1. trigonal PtZrS<sub>3</sub>Te (space group P3m1), ε<sub>biax</sub> = -1% in the (0001) plane: rVV10 E<sub>strain</sub> 2.104 meV atom⁻¹, average in-plane stress (σ<sub>xx</sub> + σ<sub>yy</sub>)/2 (tensile > 0) -1.404 GPa
2. CeAu2Al (space group Fm-3m): PBEsol+SOC (remark: doubtful: the average over energy may be far from the value at the Fermi level itself, and can even change the other way) average DOS within approximately ±0.2 eV of the Fermi level 1.424 states/eV per atom
3. orthorhombic GaCuSeS (space group I2<sub>1</sub>2<sub>1</sub>2<sub>1</sub>): PBE0+SOC largest normal-mode wavenumber at the simulation cell's Brillouin-zone center 342.8 1/cm
4. AcAg2BS4 (space group I222): AM05 (remark: doubtful: it includes the strain energy of another functional's geometry) formation energy -0.83 eV per atom
5. monoclinic Y<sub>2</sub>S<sub>3</sub> (diyttrium trisulfide) (space group C2/c), in the Sc<sub>2</sub>S<sub>3</sub> lattice: r2SCAN theoretical band gap E<sub>g</sub> 1.35 eV [measured: unstrained Y2S3 (monoclinic, P21/m): band gap = 2.58 eV]
6. tetragonal YVO<sub>4</sub> (yttrium vanadate) (space group I4<sub>1</sub>/amd), ε<sub>biax</sub> = -4.5% in the (001) plane: PBEsol static relative permittivity 12.3 [measured: unstrained YVO4 (I41/amd): static permittivity = 11.03 (polycrystal, microwave TE01δ resonator)]
7. cubic Al<sub>2</sub>Sc<sub>6</sub>CN (space group Fm-3m), +2.4% [111] uniaxial strain, lateral dimensions fixed: HSE06 theoretical band gap E<sub>g</sub> 0.00 eV
8. tetragonal Pt<sub>3</sub>Nb (space group P4/mmm): r2SCAN ρ(300 K) 12.1 μΩ-cm
9. GaAl2BSb4 (space group R3m): PBEsol volume 26.2 A^3/atom
10. monoclinic Nb<sub>5</sub>TaC<sub>3</sub> (space group Cm): LDA (remark: doubtful: it includes the strain energy of another functional's geometry) energy relative to the composition-weighted average of Nb<sub>2</sub>C and Ta<sub>2</sub>C in their P-31m forms -0.637 meV atom⁻¹
11. Cu2CdGeS3Se (space group Cm): PBEsol (remark: without LO-TO splitting) highest phonon wavenumber at q = 0 (without LO–TO splitting) 359 1/cm
12. hexagonal MoWS<sub>4</sub> (space group P-6m2), ε<sub>biax</sub> = +3% in the (0001) plane: GFN1-xTB (tight binding) (remark: doubtful: it relaxed to a cell whose proportions differ from the given one's by over 8%) E<sub>strain</sub> 19.76 meV atom⁻¹, average in-plane stress (σ<sub>xx</sub> + σ<sub>yy</sub>)/2 (tensile > 0) 5.804 GPa
13. rhombohedral TiHf<sub>3</sub>N<sub>3</sub> (space group R3m): SevenNet-0 (machine-learned potential) formation energy -1.54 eV per atom
14. AgSnF6 (space group P-1), -1.5% biaxial strain in the (001) plane: r2SCAN (remark: doubtful: two programs disagree under PBEsol) volume 14.4 A^3/atom [measured: unstrained AgSnF6 (P-1): volume = 14.73 Å³/atom (diffraction)]
15. ZrV3In2C2 (space group P3m1): PBEsol+SOC average DOS within approximately ±0.2 eV of the Fermi level 0.704 states/eV per atom
16. orthorhombic Zn<sub>3</sub>MgS<sub>2</sub>Se<sub>2</sub> (space group Fmm2), in the MgCd<sub>3</sub>S<sub>2</sub>Se<sub>2</sub> lattice: PBEsol lowest zone-center optical phonon frequency (negative if imaginary) 75.98 1/cm